Simulation summary

r2SCAN meta-GGA gives CuInSTe (R3m) a bulk modulus B$_{0}$ of 58 GPa.
rev-vdW-DF2 predicts that Hf$_{2}$S$_{3}$Te (P3m1) has a bulk modulus B$_{0}$ of 37 GPa.
HSE06 hybrid DFT gives Ni$_{2}$Mo$_{3}$W$_{3}$ (P4mm) a bulk modulus B$_{0}$ of 280 GPa.
MACE-MPA-0 (machine-learned potential) gives Os$_{2}$Sc (Fd$\bar{3}$m) a bulk modulus B$_{0}$ of 253 GPa.
MACE-MPA-0 (machine-learned potential) predicts that Fe8GaP4 (I4/m) has a bulk modulus B$_{0}$ of 133 GPa.
SevenNet-0 (machine-learned potential) gives PtNiFe$_{2}$ (P4/mmm) a bulk modulus B$_{0}$ of 91 GPa.
PET-MAD-S 1.6 (machine-learned potential) predicts that Mo$_{3}$W$_{2}$Ta (I4/mmm) has a bulk modulus B$_{0}$ of 211 GPa.
DFT (PBEsol) gives TaZrSr$_{2}$O$_{6}$ (Fm$\bar{3}$m) a bulk modulus B$_{0}$ of 180 GPa.
PET-OMAD-S (machine-learned potential) gives TaAs (Fm$\bar{3}$m) a bulk modulus B$_{0}$ of 165 GPa.
r2SCAN meta-GGA predicts that AlCu$_{5}$Mn (P4/mmm) (remark: not the ground state) has a bulk modulus B$_{0}$ of 118 GPa.
SevenNet-0 (machine-learned potential) gives Rh$_{3}$ReCa$_{2}$ (R$\bar{3}$m) a bulk modulus B$_{0}$ of 133 GPa.
DFT (PBEsol) predicts that Cr$_{10}$WMo (P$\bar{1}$) has a bulk modulus B$_{0}$ of 281 GPa.
SevenNet-0 (machine-learned potential) gives Cd5ZnSSe5 (P3m1) a bulk modulus B$_{0}$ of 46 GPa.
MACE-MPA-0 (machine-learned potential) gives VTa$_{2}$HfC$_{3}$ (R3m) a bulk modulus B$_{0}$ of 255 GPa.
Measurements on WCaO4 (I41/a) find a bulk modulus of 74 GPa (scheelite, powder, ADXRD in diamond-anvil cell). PET-OMat-S (machine-learned potential) predicts that scheelite WCaO$_{4}$ has a bulk modulus B$_{0}$ of 73 GPa.
DFT (PBEsol) predicts that MoNb$_{8}$ (I4/mmm) has a bulk modulus B$_{0}$ of 191 GPa.
r2SCAN meta-GGA predicts that MgSc2HfO6 (R3) has a bulk modulus B$_{0}$ of 177 GPa.
MACE-MPA-0 (machine-learned potential) predicts that Re$_{5}$WNb$_{2}$ (Imm2) has a bulk modulus B$_{0}$ of 337 GPa.
r2SCAN meta-GGA gives CuCrTa$_{2}$ (P4/mmm) a bulk modulus B$_{0}$ of 213 GPa.
r²SCAN+D3(BJ) predicts that WTiS$_{2}$Se$_{2}$ (P$\bar{3}$m1) has a bulk modulus B$_{0}$ of 52 GPa.
GAM gives RuNbLiSi (F$\bar{4}$3m) a bulk modulus B$_{0}$ of 200 GPa.
DFT (PBEsol) predicts that NbRb$_{2}$Cl$_{6}$ (Fm$\bar{3}$m) has a bulk modulus B$_{0}$ of 14 GPa.
r2SCAN meta-GGA predicts that Sc3As2S (P-3m1) has a bulk modulus B$_{0}$ of 94 GPa.
MACE-MPA-0 (machine-learned potential) gives Al$_{2}$Au$_{2}$Sr (P4/nmm) a bulk modulus B$_{0}$ of 68 GPa.